How well do first-principles methods describe La5Zn2Sn (I4/mcm)?

### Lattice constant c
| source | value | notes |
|---|---|---|
| measured | 14.334 Å | 293 K, diffraction |
| r2SCAN meta-GGA | 13.26 Å | calculated |

### Lattice constant a
| source | value | notes |
|---|---|---|
| measured | 8.328 Å | 293 K, diffraction |
| r2SCAN meta-GGA | 8.617 Å | calculated |

### Volume
| source | value | notes |
|---|---|---|
| measured | 31.06 Å³/atom | 293 K, diffraction |
| r2SCAN+D3(BJ)+SOC | 30.02 Å³/atom | calculated |
| DFT (PBEsol) | 28.97 Å³/atom | calculated |
| r2SCAN meta-GGA | 30.77 Å³/atom | calculated |
| PET-OMat-S (machine-learned potential) | 30.79 Å³/atom | calculated |